TiPd₂Ir (space group Fm-3m, no. 225) was studied in PBEsol (remark: doubtful: the cell is unstable against strain in DFT), where its elastic constant C11 equals 126.8 GPa, its elastic constant C12 equals 273.5 GPa and its elastic constant C44 equals 89.20 GPa.

Within TPSS, TiWAl₂ (space group Pmmm, no. 47) is found to have a formation energy of -0.2 eV per atom.

Within SCAN, BaYAgCuO₅ (space group P4mm, no. 99) (ε_biax = +1% in the (001) plane, all other strains zero) (remark: doubtful) is found to have a density of states within about 0.2 eV of the Fermi level of 0.286 states/eV per atom.

anatase-type tin dioxide (space group I4₁/amd, no. 141) (ε_biax = +2.4% in the (001) plane, all other strains zero) was studied in revPBE+D3(BJ), where its lowest optical phonon at the zone centre (negative if imaginary) equals 133.2 cm⁻¹, its mean electronic relative permittivity equals 4.466 and its long-wavelength refractive index (mean over directions) equals 2.113. Experiment gives unstrained SnO2 (P42/mnm) a refractive index of 2.04. Experiment gives unstrained SnO2 (rutile, P42/mnm) an electronic permittivity of 4 (directional average).

Within MACE-MPA-0 (machine-learned potential), HfTa2C2Si (space group P3m1) is found to have a formation energy of -0.6 eV per atom.

Within LDA, VAsO5 (space group P-1) (+3% biaxial strain in the (001) plane, other dimensions held) is found to have a computed band gap of 1.2 eV.

Within r²SCAN, NbCr₂RuCN (space group Pm, no. 6) is found to have a computed band gap of 0.0 eV.

Within PBEsol, AlGa₃O₆ (space group R3, no. 146) is found to have a density of 5.848 g/cm³, a mean distance to the nearest neighbour of 1.908 Å, a lattice constant a of 4.948 Å, a lattice constant c of 13.34 Å and a mean distance from the Ga site to its 6 nearest neighbours of 2.005 Å.

Within PBEsol+D3(BJ), Mg2Cd2S3Se (space group Cmmm) (-1% biaxial strain in the (010) plane) is found to have a lowest optical phonon at the zone centre (negative if imaginary) of 43.77 cm⁻¹.

Within vdW-DF, potassium (space group Im-3m, no. 229) is found to have a volume of 65 Å³ per atom. In the lab, it shows a volume of 72.23 Å³/atom (78 K, diffraction).

Cu₄In₃Sn (space group Pmm2, no. 25) (-1% strain applied along the [100] axis) was studied in PBE, where its computed band gap equals 0.0 eV.

In₂Al₂PAs₃ (space group R3m, no. 160) was studied in LDA, where its density equals 4.620 g/cm³, its mean distance to the nearest neighbour equals 2.468 Å, its lattice constant a equals 4.088 Å, its lattice constant c equals 40.18 Å and its mean distance from the Al site to its 4 nearest neighbours equals 2.456 Å.